First-principles data

Calculations on a (11-20)-oriented slab of MgHfAs2 (~8 Å thick, indexed on the ordered crystal's axes, outermost As replaced by P) with TASK yield a CBM depth below vacuum of 3.62 eV.

With HSE06 hybrid DFT, we obtain for rhombohedral BaZrO3 (11-20) in R-3c (5.9 Å thin film) a theoretical band gap of 4.71 eV. In experiments on bulk BaZrO3 (cubic perovskite, Pm-3m), the band gap is 5.3 eV.

With HSE06 hybrid DFT, we obtain for Au12InSb3 in Fmm2 (remark: doubtful: it includes the strain energy of another functional's geometry) a formation energy of 0.01 eV/atom.

With HSE06 hybrid DFT, we obtain for triclinic Co2NiPt7Cu6 in P1 (remark: doubtful: it includes the strain energy of another functional's geometry) a formation energy of -0.17 eV/atom.

With DFT (PBEsol), we obtain for a (110)-oriented slab of BeSnSb2 (~11 Å thick, indexed on the ordered crystal's axes, outermost Sb replaced by As) (remark: doubtful: the gap is so narrow that the bands may be crossed or inverted) a theoretical band gap of 0.02 eV.

Calculations on a neutral V_{Ti} center in hexagonal Ti2PdN in P63/mmc (32-atom supercell) with r2SCAN meta-GGA yield a mean density of states in a window of roughly ±0.4 eV centred on EF of 0.708 states/eV per atom.

Calculations on tetragonal CsRb2TcO4 in I-42m with SG4 yield a volume per atom of 21.7 Å³/atom.

With r²SCAN+SOC, we obtain for a La_{Ba} center (13-fold site) in orthorhombic Ba5GaSi2 in Fmmm (1-in-20 replacement) a mean density of states in a window of roughly ±0.4 eV centred on EF of 0.785 states/eV per atom.

With r²SCAN+rVV10, we obtain for Fe substituting for Ru in Sr3CoRuO6 in R-3c (1 in 4) (remark: doubtful: the run may have ended in a false, metastable or unconverged electronic or spin state) a theoretical HOMO-LUMO energy gap ΔEHL of 0.000 eV.

Calculations on hexagonal MgCd3B8 in P6/mmm with LAK (remark: doubtful: it includes the strain energy of another functional's geometry) yield a formation energy of 0.37 eV/atom.

With HSE06 hybrid DFT, we obtain for monoclinic Fr6Ga8Sn in Cm (closely spaced dopants) (remark: doubtful: it includes the strain energy of another functional's geometry) an energy of the pair relative to the two isolated defects of 0.278 eV.

With DFT (PBEsol), we obtain for P substituting for B in RuB2 in Pmmn (1 in 16) a mean density of states in a window of roughly ±0.4 eV centred on EF of 0.289 states/eV per atom.

Calculations on orthorhombic Y2Ni3 (110) in Cmce (8.8 Å thin film) with HSE12s yield a work function φ of 3.27 eV.

Calculations on orthorhombic Re6Fe6AlGa3 in Fmm2 with r2SCAN meta-GGA yield an average distance from Al to its 14 nearest neighbors of 2.772 Å.

Calculations on rhombohedral Cd4HgSe2Te3 (010) in R3m (9.0 Å thin film) with HSEsol yield an ionization potential of 5.85 eV.

With r²SCAN+SOC, we obtain for a Sc_{Zr} center in rhombohedral Mg3ZrCu4 in R-3m (1-in-4 replacement) (remark: doubtful: it includes the strain energy of another functional's geometry) a substitution energy of -0.25 eV.

Calculations on Pt substituting for V in Zn3V2O8 in Cmce (1 in 4) with AM05 yield a total magnetic moment per cell of 1 Bohr magnetons and a maximum local spin moment of 0.417 Bohr magnetons.

With MACE-MPA-0 (machine-learned potential), we obtain for monoclinic Ti2V2Si3 in C2/m a Debye temperature ΘD from the average sound velocity of 526.2 K.

With MACE-MPA-0 (machine-learned potential), we obtain for BaPdO3 in P63mc a formation energy of -1.57 eV/atom.

Calculations on a (0001)-oriented slab of CoCu4 (approx. thickness: 10 Å, orientation: {111} (parent cubic basis), substitution: Fe for outermost Cu) with HSE06 hybrid DFT yield a theoretical band gap of 0.00 eV.

With EAM (force field), we obtain for W a volume per atom of 15.8 Å³/atom. As measured, it has a volume of 15.85 Å³/atom (diffraction).

Calculations on a Cd_{Nb} center (12-fold site) in tetragonal Nb3B2 in P4/mbm (1-in-18 replacement) with r2SCAN meta-GGA yield a unit-cell parameter a of 6.211 Å, a cell length c of 3.303 Å, an average distance from the dopant site to its 12 nearest neighbors of 2.768 Å and a volume change per atom of 0.413 %.

Calculations on a 2D form of orthorhombic WMoS4 in Cmm2 (thickness of 2 layers) with DFT-LDA yield a theoretical smallest valence-to-conduction band gap at the same k-point of 1.712 eV. Measurements on bulk WMoS4 (alloy, P63/mmc) find a smallest direct gap of 1.92 eV (80 K, reflectance).

With r2SCAN meta-GGA, we obtain for a Zr_{Nb} center in trigonal HfTaNb in P3m1 (1-in-9 replacement) a unit-cell parameter a of 4.759 Å, a cell length c of 2.978 Å, an average distance from the dopant site to its 14 nearest neighbors of 3.192 Å and a volume change per atom of 1.104 %.